r2SCAN meta-GGA run on VAuAl (P63/mmc) (remark: not the ground state; without LO-TO splitting) finished: highest optical phonon frequency at Γ = 313 cm⁻¹
r2SCAN meta-GGA run on Co2AgAl (P3m1), +1% uniaxial strain along [1-100] (remark: without LO-TO splitting) finished: highest optical phonon frequency at Γ = 327 cm⁻¹
DFT (PBEsol) run on A15 vanadium-gallium, +1.5% (001) biaxial strain (remark: without LO-TO splitting) finished: highest optical phonon frequency at Γ = 268 cm⁻¹
r2SCAN meta-GGA run on Rb2PdF3Br (Amm2) (remark: without LO-TO splitting) finished: highest optical phonon frequency at Γ = 506 cm⁻¹
DFT (PBEsol) run on iron monoxide (P42/mmc) (remark: not the ground state; without LO-TO splitting) finished: highest optical phonon frequency at Γ = 653 cm⁻¹ [lab value: FeO (rock salt, Fm-3m): highest zone-centre phonon = 320 cm⁻¹ (inelastic neutron scattering)]
DFT (PBEsol) run on Pt2CuGa (Pmmm) (remark: without LO-TO splitting) finished: highest optical phonon frequency at Γ = 216 cm⁻¹
DFT (PBEsol) run on CsKPdCl4 (Pmmm), biaxially strained by +3% in the (001) plane, cell otherwise fixed (remark: without LO-TO splitting) finished: highest optical phonon frequency at Γ = 329 cm⁻¹
MACE-MPA-0 (machine-learned potential) run on TlCdPCl6 (P312) (remark: without LO-TO splitting) finished: highest optical phonon frequency at Γ = 279 cm⁻¹
r2SCAN meta-GGA run on Pt3Cd (Pm-3m), same cell size and shape as Pt3In (remark: without LO-TO splitting) finished: highest optical phonon frequency at Γ = 184 cm⁻¹
MACE-MPA-0 (machine-learned potential) run on TiNbAl4 (F-43m) (remark: without LO-TO splitting) finished: highest optical phonon frequency at Γ = 526 cm⁻¹
DFT (PBEsol) run on Ga3AlN3Sb (R3m) (remark: without LO-TO splitting) finished: highest optical phonon frequency at Γ = 683 cm⁻¹
r2SCAN meta-GGA run on ordered Mg0.5Cd0.25Zn0.25Se (R3m) (remark: without LO-TO splitting) finished: highest optical phonon frequency at Γ = 326 cm⁻¹
DFT (PBEsol) run on beryllium telluride (P42/mnm), -2% [110] uniaxial strain (remark: without LO-TO splitting) finished: highest optical phonon frequency at Γ = 512 cm⁻¹ [lab value: BeTe (F-43m): highest zone-centre phonon = 461 cm⁻¹ (film, Raman scattering)]
r2SCAN meta-GGA run on FeB-type hafnium monosilicide, [010]–[100] shear strain: +1.12% (remark: without LO-TO splitting) finished: highest optical phonon frequency at Γ = 409 cm⁻¹
DFT (PBEsol) run on IrRh5Ni3 (P31m) (remark: without LO-TO splitting) finished: highest optical phonon frequency at Γ = 269 cm⁻¹
rVV10 run on SnPtS2Se2 (C2/m), +1.6% [001] uniaxial strain (remark: without LO-TO splitting) finished: highest optical phonon frequency at Γ = 293 cm⁻¹
SevenNet-0 (machine-learned potential) run on AgZn2AlO4 (I-42m) (remark: without LO-TO splitting) finished: highest optical phonon frequency at Γ = 672 cm⁻¹
DFT-LDA run on zinc blende cobalt mononitride (remark: without LO-TO splitting) finished: highest optical phonon frequency at Γ = 669 cm⁻¹
r2SCAN meta-GGA run on Ta2NbRu6Pt3 (C2/m), at 8 GPa (remark: without LO-TO splitting) finished: highest optical phonon frequency at Γ = 250 cm⁻¹
r2SCAN meta-GGA run on Pb2HfSe4 (I4/mmm) (remark: without LO-TO splitting) finished: highest optical phonon frequency at Γ = 241 cm⁻¹
DFT (PBEsol) run on GaPS2Se2 (C2) (remark: without LO-TO splitting) finished: highest optical phonon frequency at Γ = 525 cm⁻¹
PET-OMat-S+D3(BJ) (machine-learned potential) run on Cs2CdCl2Br2 (I4/mmm) (remark: without LO-TO splitting) finished: highest optical phonon frequency at Γ = 208 cm⁻¹
r2SCAN+rVV10 run on TiWSe2Te2 (P3m1), same cell size and shape as NbWSe2Te2 (remark: without LO-TO splitting) finished: highest optical phonon frequency at Γ = 329 cm⁻¹
r2SCAN+D3(BJ) run on ZnN2F2 (C2/m), at 2 GPa (remark: without LO-TO splitting) finished: highest optical phonon frequency at Γ = 2426 cm⁻¹